PdO2 (P63mc) by DFT (r2SCAN) -> enthalpy of formation -0.4 eV atom⁻¹
cubic CdCs$_6$Cl$_8$ (Fm-3m, cubic) by r²SCAN+rVV10 -> enthalpy of formation -2.1 eV atom⁻¹
orthorhombic CdLi$_2$Se$_2$ (Pmn2$_1$, orthorhombic) by r²SCAN+rVV10 -> enthalpy of formation -1.1 eV atom⁻¹
triclinic Hf$_5$U$_2$Th$_2$P$_{10}$ (P-1, triclinic) by DFT (r2SCAN) -> enthalpy of formation -1.4 eV atom⁻¹
tetragonal Co$_2$Re$_2$YCa$_2$Si$_4$ (I-4m2, tetragonal) by DFT (r2SCAN) -> enthalpy of formation -0.5 eV atom⁻¹
orthorhombic Ni$_3$Zr$_2$Si$_5$ (Ibam, orthorhombic) by DFT (r2SCAN) -> enthalpy of formation -0.7 eV atom⁻¹
monoclinic K$_2$C$_2$O$_4$ (P2$_1$/c, monoclinic) by r²SCAN+rVV10 -> enthalpy of formation -1.7 eV atom⁻¹ [measured: K2C2O4 (Pbam): formation enthalpy -1347 kJ/mol (powder, 298.15 K, solution calorimetry)]
trigonal V$_2$Tl$_3$RbO$_7$ (P3m1, trigonal) by DFT (r2SCAN) -> enthalpy of formation -2.0 eV atom⁻¹
monoclinic VTa$_2$C$_3$ (C2/m, monoclinic) by DFT (r2SCAN) -> enthalpy of formation -0.6 eV atom⁻¹
triclinic Nb$_{15}$CrNi$_8$O$_{48}$ (P1, triclinic) by r²SCAN+U -> enthalpy of formation -2.6 eV atom⁻¹
trigonal In$_2$Mg$_2$N$_3$ (P-3m1, trigonal) by DFT (r2SCAN) -> enthalpy of formation -0.4 eV atom⁻¹
pyrochlore-type Sc$_2$Si$_2$O$_7$ by DFT (r2SCAN) -> enthalpy of formation -3.4 eV atom⁻¹